According to r²SCAN, Y3AgS [Pnma, orthorhombic] has a formation enthalpy of -1.02 eV/atom.

According to r2SCAN+rVV10, Sc2C(01-13) [P-3m1, trigonal] has an E_vac − E_F of 3.37 eV.

At the r²SCAN level, TiNbOs(111) [Cmcm, orthorhombic] shows a surface energy γ of 2.95 J m-2.

According to r²SCAN, Ti7Sn4 [R-3m, rhombohedral] has a formation enthalpy of -0.36 eV/atom.

At the r²SCAN level, Na4BaTi2Si10B2O30(100) [P-1, triclinic] (remark: perhaps lowered by a distortion) shows a surface energy γ of 1.12 J m-2.

According to r²SCAN, TiNb4Mo3(001) [Pmmm, orthorhombic] has a surface energy γ of 2.51 J m-2.

According to r²SCAN, NaV3O7 [Pmmn, orthorhombic] has a formation enthalpy of -2.55 eV/atom.

At the r²SCAN level, CoNb8Mo3O32(1-20) [P1, triclinic] (remark: may be polar) shows a surface energy γ of 0.62 J m-2.

At the r²SCAN level, TaNb6Al [Pm-3, cubic] shows a net spin moment of 0.00 μB/atom.

At the r²SCAN level, HgZn2Se3 [Cc, monoclinic] shows a formation enthalpy of -0.64 eV/atom.

According to r²SCAN, V2Mn4Al3(001) [I4/mmm, tetragonal] (slab: large) has a meta-GGA (r2SCAN) adsorption energy for *O of -1.404 eV.

At the r2SCAN+rVV10 level, Ba2HfO4 [I4/mmm, tetragonal] shows a (001) surface energy (lowest-energy termination) of 0.729 J m-2.

At the r²SCAN level, beta-SnS shows an electronic dielectric permittivity ε_el (r2SCAN meta-GGA) of 16.59. Experimentally, SnS (Pnma) has an electronic permittivity of 19 (single crystal, along b, 300 K, oscillator fit to polarised far-infrared reflectivity).

At the HSEsol level, Al32Si16Te15S [P-4, tetragonal] shows a formation enthalpy of -0.20 eV/atom.

According to r²SCAN, NbSiO4 [I41/amd, tetragonal] has a shear modulus of elasticity of 87 GPa and a modulus of elasticity of 230 GPa.

According to r2SCAN+U, BaV8O21 [P-1, triclinic] has a net spin moment of 0.00 μB/atom.